Computed values

## monoclinic SSe2TeZn4 (space group Cm)
DFT-LDA results
formation energy from the elements: -0.55 eV per atom

## monoclinic bismuth vanadium selenide (BiVSe4) (space group P2_1/m), initial structure: P21/m
PET-OMat-S (machine-learned potential) results
formation energy from the elements: -0.36 eV per atom

## tetragonal tin zirconium titanium oxide (Sn2ZrTiO6) (space group P4mm)
DFT (r2SCAN) results
remark: doubtful: it includes the strain energy of another functional's geometry
formation energy from the elements: -2.57 eV per atom

## hexagonal tantalum(III) nitride (TaN) (space group P6_3mc)
DFT (r2SCAN) results
formation energy from the elements: -0.90 eV per atom
experimental value: TaN (phase not stated): formation enthalpy -252.3 kJ/mol (298 K)

## orthorhombic niobium molybdenum boride (NbMoB4) (space group Pmmm)
DFT (PBE) results
remark: doubtful: it includes the strain energy of another functional's geometry
formation energy from the elements: -0.50 eV per atom

## Na2TiMoO6 (space group P4/mmm)
WC results
formation energy from the elements: -2.48 eV per atom

## GeSb2Se4 (space group R-3m)
DFT-LDA results
remark: doubtful: it includes the strain energy of another functional's geometry
formation energy from the elements: -0.09 eV per atom

## InAl3Sb4 (space group Pmm2)
PET-MAD-S 1.6 (machine-learned potential) results
formation energy from the elements: 0.05 eV per atom

## orthorhombic iron nickel boride (Fe2NiB) (space group Pnma)
DFT (PBE) results
formation energy from the elements: -0.21 eV per atom

## monoclinic hafnium niobium nitride (Hf5NbN6) (space group C2/m)
DFT (PBE) results
formation energy from the elements: -1.65 eV per atom

## trigonal C2PbSi (space group P3m1), ordered P3m1 structure with 25% unlike-atom pairs
PET-OMat-S (machine-learned potential) results
formation energy from the elements: 0.86 eV per atom

## trigonal thallium indium nitride (TlInN2) (space group P3m1)
PBEsol+D3(BJ) results
remark: doubtful: it includes the strain energy of another functional's geometry
formation energy from the elements: 0.34 eV per atom

## monoclinic AsO10P4Ta (space group Pc)
DFT (PBE) results
formation energy from the elements: -1.65 eV per atom

## cubic strontium nickel molybdenum selenide (Sr2NiMoSe6) (space group Fm-3m)
RPBE results
remark: doubtful: it includes the strain energy of another functional's geometry
formation energy from the elements: -0.65 eV per atom

## tetragonal AsLuPb2Se6 (space group P4/mmm)
DFT (PBE) results
formation energy from the elements: -0.32 eV per atom

## PbSi4C5 (space group P3m1)
DFT (PBEsol) results
formation energy from the elements: 0.24 eV per atom

## orthorhombic titanium tantalum oxide (Ti5TaO10) (space group Amm2)
DFT (PBEsol) results
formation energy from the elements: -2.91 eV per atom

## trigonal magnesium cadmium zinc oxide (MgCd2ZnO4) (space group P3m1)
MACE-MPA-0 (machine-learned potential) results
formation energy from the elements: -1.61 eV per atom

## cubic barium cadmium fluoride (Ba3CdF8) (space group Pm-3m)
PBE+D3(BJ) results
formation energy from the elements: -3.45 eV per atom

## Pt3Cd3Ga2 (space group Pm)
SCAN results
remark: doubtful: it includes the strain energy of another functional's geometry
formation energy from the elements: -0.31 eV per atom

## orthorhombic niobium tungsten oxide (Nb3WO8) (space group Cmmm)
DFT (PBEsol) results
formation energy from the elements: -2.43 eV per atom

## rhombohedral lanthanum titanium chromium oxide (La4TiCr2O12) (space group R-3)
PBE+U results
formation energy from the elements: -3.28 eV per atom

## VB (space group Fm-3m)
DFT (PBE) results
formation energy from the elements: -0.43 eV per atom
experimental value: VB (Cmcm): formation enthalpy -0.71768 eV/atom (298 K)

## BaCaTi2O6 (space group Fm-3m)
DFT (r2SCAN) results
formation energy from the elements: -3.37 eV per atom

## orthorhombic Fe-Co-Pt-Rh compound FeCoPtRh (space group Pmmm)
DFT (PBEsol) results
formation energy from the elements: -0.07 eV per atom

## ZrW2N3 (space group I4/mmm)
PET-OMat-S (machine-learned potential) results
formation energy from the elements: -0.45 eV per atom

## cubic aluminium nitride (AlN) (space group Fm-3m)
DFT (PBE) results
formation energy from the elements: -1.21 eV per atom
experimental value: AlN (P63mc): formation enthalpy -318 kJ/mol (298 K, Kubaschewski thermochemical tables)

## VWN2 (space group P-3m1)
DFT (PBEsol) results
formation energy from the elements: -0.85 eV per atom

## trigonal lead magnesium tin telluride (Pb4MgSnTe6) (space group P-3m1)
DFT (PBE) results
formation energy from the elements: -0.45 eV per atom

## rhombohedral manganese mercury telluride (MnHgTe2) (space group R3m)
DFT-LDA results
remark: not the ground state
formation energy from the elements: 0.00 eV per atom

## wurtzite zinc(II) sulfide, initialized in the wurtzite phase
WC results
remark: doubtful: the k-mesh, or the interpolation on it, may be too coarse
formation energy from the elements: -0.83 eV per atom
experimental value: ZnS (F-43m): formation enthalpy -206 kJ/mol (298 K, thermochemical tables)

## trigonal IPPdPt (space group P3m1)
SevenNet-0 (machine-learned potential) results
formation energy from the elements: -0.28 eV per atom